DFT results

Within PBEsol, PtMo2Se2Te4 in P3m1, No. 156 is found to have a density of states within about 0.2 eV of the Fermi level of 0.456 states/eV per atom.

Within PBE, CoMoSi in F-43m, No. 216 is found to have a density of states within about 0.2 eV of the Fermi level of 1.254 states/eV per atom, a mean Fermi velocity of 1.870 10⁵ m/s and a largest spin moment on one atom of 0.341 μB.

rock-salt AgF in Fm-3m was studied in PBE (remark: doubtful), where its density of states within about 0.2 eV of the Fermi level equals 0.180 states/eV per atom.

Zn3SnSe2Te2 in Pm, No. 6 was studied in LDA, where its density of states within about 0.2 eV of the Fermi level equals 0.283 states/eV per atom.

Within PBE+D3(BJ), 1T-PtSe2 in P-3m1 (at 2 GPa) is found to have a density of states within about 0.2 eV of the Fermi level of 0.238 states/eV per atom, a mean Fermi velocity of 4.930 10⁵ m/s, a Drude plasma energy (mean over directions) of 3.138 eV, a Drude plasma energy (in the basal plane) of 3.326 eV, a Drude plasma energy (along c) of 2.724 eV and a resistivity times mean free path, ρλ (mean over directions) of 27.51 10⁻¹⁶ Ω m². When PtSe2 (P-3m1) is measured, the plasma energy is 1.09 eV (in the basal plane, at 10 K, from infrared reflectivity, on a single crystal). When PtSe2 (P-3m1) at ambient pressure is measured, the plasma energy is 1.09 eV (in the basal plane, 10 K, Drude-Lorentz fit to infrared conductivity).

Ni3Fe3Si2 in Pmmm, No. 47 (+1% biaxial strain in the (100) plane) was studied in PBEsol, where its density of states within about 0.2 eV of the Fermi level equals 0.659 states/eV per atom, its spin polarisation near the Fermi level equals -53.00 % and its largest spin moment on one atom equals 2.203 μB.

antifluorite Mg2Sn in Fm-3m (at 1 GPa) was studied in LDA, where its density of states within about 0.2 eV of the Fermi level equals 0.068 states/eV per atom.

Within AM05, Ga8Hf in I4/mmm, No. 139 is found to have a density of states within about 0.2 eV of the Fermi level of 0.510 states/eV per atom.

Ti3ScC4 in Cmmm, No. 65 was studied in PBEsol, where its density of states within about 0.2 eV of the Fermi level equals 0.271 states/eV per atom.

Within LDA+SOC, Ca7La in P-6m2 (-2% biaxial strain in the (0001) plane) is found to have a density of states within about 0.2 eV of the Fermi level of 1.566 states/eV per atom.

W5Nb in Cmmm, No. 65 was studied in r2SCAN+SOC, where its density of states within about 0.2 eV of the Fermi level equals 0.379 states/eV per atom.

L10 PdNi in P4/mmm was studied in PBEsol, where its density of states within about 0.2 eV of the Fermi level equals 1.640 states/eV per atom, its mean Fermi velocity equals 2.867 10⁵ m/s, its spin polarisation near the Fermi level equals -73.63 %, its shear modulus (Hill average) equals 81.27 GPa, its Young's modulus (Hill average) equals 215.8 GPa and its elastic constant C11 equals 318.8 GPa.

CuAu-I-type MnPd was studied in LDA (VWN) (remark: not the ground state), where its density of states within about 0.2 eV of the Fermi level equals 0.530 states/eV per atom, its mean Fermi velocity equals 5.537 10⁵ m/s, its spin polarisation near the Fermi level equals -43.80 % and its largest spin moment on one atom equals 3.830 μB. Measurements on MnPd (CuAuI type, P4/mmm) find an ordered moment of 4.4 μB (for Mn, 298 K, neutron diffraction).

SiC in P-6m2 was studied in PBE, where its density of states within about 0.2 eV of the Fermi level equals 0.292 states/eV per atom, its mean Fermi velocity equals 10.75 10⁵ m/s and its energy relative to the wurtzite structure equals 1296 meV/atom.

HfWSiPd in Pmmm, No. 47 was studied in PBEsol, where its density of states within about 0.2 eV of the Fermi level equals 0.558 states/eV per atom and its mean Fermi velocity equals 3.307 10⁵ m/s.

Cu4Zr3Ge2 in P-62m, No. 189 (+1% uniaxial strain along [1-100]) was studied in PBEsol, where its density of states within about 0.2 eV of the Fermi level equals 0.377 states/eV per atom, its energy relative to the unstrained cell equals 0.736 meV/atom and its uniaxial stress, positive in tension equals 1.601 GPa.

Within LDA, In2Ti4CN in P-3m1, No. 164 (-3% uniaxial strain along [11-20]) is found to have a density of states within about 0.2 eV of the Fermi level of 0.417 states/eV per atom.

hexagonal ReB2 was studied in LDA, where its density of states within about 0.2 eV of the Fermi level equals 0.211 states/eV per atom.

Mo2Nb2CAs3 in P3m1, No. 156 was studied in PBEsol, where its density of states within about 0.2 eV of the Fermi level equals 0.420 states/eV per atom.

B27 TiSi (-1.6% uniaxial strain along [010]) was studied in PBEsol, where its density of states within about 0.2 eV of the Fermi level equals 0.310 states/eV per atom, its energy relative to the unstrained cell equals 2.902 meV/atom and its uniaxial stress, positive in tension equals -3.548 GPa.

Within PBEsol, ZnPd2Ti in Fm-3m, No. 225 is found to have a density of states within about 0.2 eV of the Fermi level of 0.775 states/eV per atom and a mean Fermi velocity of 3.621 10⁵ m/s.

MoV2NbSe6 in R3, No. 146 was studied in PW91 (remark: doubtful), where its density of states within about 0.2 eV of the Fermi level equals 0.692 states/eV per atom, its spin polarisation near the Fermi level equals 16.46 % and its largest spin moment on one atom equals 1.493 μB.

MnP-type FeAs in Pnma (+0.75% biaxial strain in the (100) plane) was studied in PBE (remark: doubtful), where its density of states within about 0.2 eV of the Fermi level equals 0.235 states/eV per atom.

Within r²SCAN, GeSb2Te4 in R-3m, No. 166 (-2.4% biaxial strain in the (0001) plane) (remark: doubtful) is found to have a density of states within about 0.2 eV of the Fermi level of 0.341 states/eV per atom.

Within TPSS, TaHf in P4/mmm, No. 123 is found to have a density of states within about 0.2 eV of the Fermi level of 1.341 states/eV per atom and a mean Fermi velocity of 4.435 10⁵ m/s.

BaSrRu2O6 in Imm2 (+1% biaxial strain in the (001) plane) was studied in AM05, where its density of states within about 0.2 eV of the Fermi level equals 0.522 states/eV per atom, its spin polarisation near the Fermi level equals -18.44 % and its largest spin moment on one atom equals 1.176 μB.

Within PBEsol, Al3Cu3Ru4 in C2/m, No. 12 (+3% biaxial strain in the (001) plane, other dimensions held) is found to have a density of states within about 0.2 eV of the Fermi level of 0.869 states/eV per atom, an energy relative to the unstrained cell of 27.56 meV/atom and a mean in-plane stress, positive in tension of 10.71 GPa.

Within PBEsol, W3Ta5 in P2/m is found to have a density of states within about 0.2 eV of the Fermi level of 0.782 states/eV per atom.

Within PW91+SOC, simple cubic Si is found to have a density of states within about 0.2 eV of the Fermi level of 0.432 states/eV per atom and a mean Fermi velocity of 12.97 10⁵ m/s.

NiCoFe2B4 in Pm, No. 6 was studied in AM05, where its density of states within about 0.2 eV of the Fermi level equals 0.551 states/eV per atom, its spin polarisation near the Fermi level equals -60.99 % and its largest spin moment on one atom equals 0.678 μB.

Ga2NAs in R3m (+1.5% shear strain between [11-20] and [0001]) was studied in PBE, where its density of states within about 0.2 eV of the Fermi level equals 0.143 states/eV per atom, its energy relative to the unstrained cell equals 0.507 meV/atom and its shear stress equals 0.623 GPa.

Eu3CoO4 in Pm-3m was studied in PBEsol+U, where its density of states within about 0.2 eV of the Fermi level equals 1.097 states/eV per atom, its spin polarisation near the Fermi level equals 31.53 % and its largest spin moment on one atom equals 6.584 μB.